DFT results

| Compound | Space group | Case | Theory | Remark | Result | expt. |
|---|---|---|---|---|---|---|
| FeSi-type RuGe | - | silicon-on-ruthenium substitution, 1/16 substitution | BLYP | - | calculated energy separation between the highest filled and lowest empty states 0.000 eV | - |
| Cd3Hg2Se5 | Cm | Mg substituting for Cd (site 2 of 2), 1 in 9 | hybrid DFT (HSE06) | doubtful: it includes the strain energy of another functional's geometry | energy of substitution -1.25 eV | - |
| CdCa2Sb2 | Cmc21 | (100) facet, 9.2 Å thick layer | DFT (r2SCAN) | - | γ_surf 0.81 J m⁻² | - |
| CrPd3Au | C2/c | - | DFT (PBEsol) | not the ground state | mean density of states in a window of roughly ±0.2 eV centred on EF 1.216 states/eV per atom; electron spin polarization in an energy window around EF 58.05 %; largest single-site spin moment (m_max) 3.093 μ_B | - |
| Cu2Ag | P-3m1 | (11-20) facet, 6.7 Å thick layer | rev-vdW-DF2 | doubtful: it includes the strain energy of another functional's geometry | γ_surf 1.34 J m⁻² | - |
| roquesite (InCuS2) | - | chromium-on-indium substitution, 1/8 substitution | DFT (PBEsol) | - | energy of substitution 0.74 eV | - |
| Mg3N2 | Ia-3 | - | r2SCAN+rVV10 | - | ΔEf -0.96 eV per atom | formation enthalpy = -461 kJ/mol (cubic) |
| La2Si2O7 | P1 | phosphorus-on-oxygen substitution (site 1 of 14), 1/28 substitution | DD-r2SCANH | doubtful | calculated largest eigenvalue gap in the neighborhood of the Fermi level 3.377 eV | - |
| AlPt2Mn | P4/mmm | (110) facet, 8.0 Å thick layer | PBEsol+SOC | not the ground state | electron work function 4.75 eV | - |
| GeSi3 | Pmmn | (100) facet, H-terminated 9.7 Å slab | hybrid DFT (HSE06) | - | calculated smallest direct gap 1.664 eV | - |
| SnPb2SeTe2 | P3m1 | (11-20) facet, 8.9 Å thick layer | optB86b-vdW | - | CBM depth below vacuum 3.92 eV | - |
| Co4NbSc | F-43m | - | hybrid DFT (HSE06) | - | mean density of states in a window of roughly ±0.4 eV centred on EF 0.720 states/eV per atom | - |
| Au4Ca3Ge2 | C2/m | - | hybrid DFT (HSE06) | - | mean density of states in a window of roughly ±0.2 eV centred on EF 0.362 states/eV per atom | - |
| Ga2AsSb | P1 | cadmium-on-gallium substitution (site 4 of 4), 1/16 substitution | r2SCAN+D3(BJ)-ATM+SOC | doubtful: it includes the strain energy of another functional's geometry | energy of substitution 0.93 eV | - |
| NpAs2 | P4/nmm | (100) facet, 3.9 Å thick layer | hybrid DFT (HSE06) | doubtful: it includes the strain energy of another functional's geometry | γ_surf 1.08 J m⁻² | - |
| Sr2Pd3InSn4 | P-4m2 | - | BEEF-vdW | - | mean density of states in a window of roughly ±0.4 eV centred on EF 0.443 states/eV per atom | - |
| SrAg4 | Fmmm | - | GAM | - | mean density of states in a window of roughly ±0.4 eV centred on EF 0.359 states/eV per atom | - |
| BiTe2 | C2/m | - | r2SCAN+D3(BJ) | - | mean atomic volume 35.1 Å3/atom | - |
| Co4NbTi2Ge4 | Immm | - | DFT (PBEsol) | - | mean atomic volume 13.3 Å3/atom | - |
| AlGa6BAs8 | Pm | neutral hydrogen in an interstitial position, 32-atom supercell | DFT (PBEsol) | doubtful | net magnetic moment of the simulation cell (spin only) 0.333 μ_B; largest single-site spin moment (m_max) 0.067 μ_B | - |
| AgRb2PS4 | P-1 | neutral rubidium vacancy (7-fold site), 32-atom supercell | r2SCAN+SOC | - | calculated largest eigenvalue gap in the neighborhood of the Fermi level 2.668 eV; calculated energy separation between the highest filled and lowest empty states 0.000 eV | undoped AgRb2PS4 (P-1): band gap = 2.6 eV (298 K, diffuse reflectance) |
| BiY4Te3 | Cmmm | neutral bismuth vacancy, 32-atom simulation cell, with respect to the elemental phases | rMS-RPBEl | doubtful: it includes the strain energy of another functional's geometry | formation enthalpy 2.66 eV | - |
| Bi2ZnK2Cs2 | R-3m | - | SevenNet-0 (machine-learned potential) | - | bulk modulus 6 GPa | - |
| Cs2MnBr6 | Fm-3m | (111) surface, 12.2 Å film | hybrid DFT (HSE06) | - | largest single-site spin moment (m_max) 3.598 μ_B | - |